At the LDA level, tetragonal CrPt$_{5}$P [P4/mmm, no. 123] (↑↓↑↓ spin stacking of (110) planes) (remark: doubtful: it includes the strain energy of another functional's geometry) shows a ΔE vs. ferromagnetic start of 76.30 meV per Cr atom.

At the PET-OMAD-S (machine-learned potential) level, L12 YPt$_{3}$ [Pm$\bar{3}$m, no. 221] shows a cell volume per atom of 16.7 Å3/atom. Measurements on it find a volume of 16.84 Å³/atom (diffraction).

At the LAK level, trigonal Sc$_{2}$AuGa$_{3}$ [P3m1, no. 156] (applied [0001]–[11$\bar{2}$0] shear of +5.4%) shows an electronic density of states near the Fermi level (within about 0.2 eV) of 0.232 states/eV per atom.

According to rev-vdW-DF2, PdGeS4 [P2/m] has a formation energy of -0.38 eV per atom.

At the r2SCAN level, tetragonal Ba$_{2}$SnPbO$_{6}$ [P4/mmm, no. 123] shows a lattice constant a of 4.210 angstrom, a cell parameter along the c axis of 8.433 angstrom, a theoretical density of 7.740 g/cc and an average distance from each atom to its closest neighbor of 2.252 angstrom.

At the mBJ level, Sr2AlNbO6 [P4/mmm] (remark: doubtful) shows an electron band mass of 0.51 mₑ.

At the r2SCAN level, cubic Mg$_{3}$CuN [Pm$\bar{3}$m, no. 221] shows a theoretical density of 3.368 g/cc, an average distance from each atom to its closest neighbor of 2.275 angstrom, a lattice constant a of 4.202 angstrom and a mean distance between the magnesium site and the 2 closest atoms of 2.101 angstrom.

At the r²SCAN+rVV10 level, La2CoNiC [P4/mmm] shows a cell volume per atom of 19.6 Å3/atom.

According to optPBE-vdW, tetragonal BaTiPb$_{2}$O$_{6}$ [P4mm, no. 99] has a formation energy of -2.22 eV per atom.

At the PBEsol level, Fe8Ag [I4/mmm] shows a cell volume per atom of 12.0 Å3/atom.

At the OFR2 level, ScHfN [P-6m2] (at 10 GPa) shows a cell volume per atom of 14.3 Å3/atom.

According to r2SCAN, Rb2TeCl4Br2 [I4/mmm] (-1.6% uniaxial strain along [110]) has a cell volume per atom of 31.9 Å3/atom.

At the r2SCAN level, tetragonal V$_{4}$Co$_{5}$Sb$_{5}$ [I$\bar{4}$, no. 82] (remark: doubtful) shows an electron band mass of 1.20 mₑ.

According to r2SCAN, In6N3PAs2 [P3m1] has a lattice constant a of 3.885 angstrom, a cell parameter along the c axis of 38.73 angstrom, a theoretical density of 5.981 g/cc and an average distance from each atom to its closest neighbor of 2.308 angstrom.

According to LDA, trigonal Sn$_{2}$VSe$_{5}$Te [P3m1, no. 156] has a total magnetic moment per atom of 0.13 μ_B/atom.

At the PBEsol level, rutile-type tungsten dioxide (+0.5% (100) biaxial strain) shows a cell volume per atom of 10.9 Å3/atom. Measurements on unstrained WO2 (P21/c) find a volume of 11.09 Å³/atom (diffraction).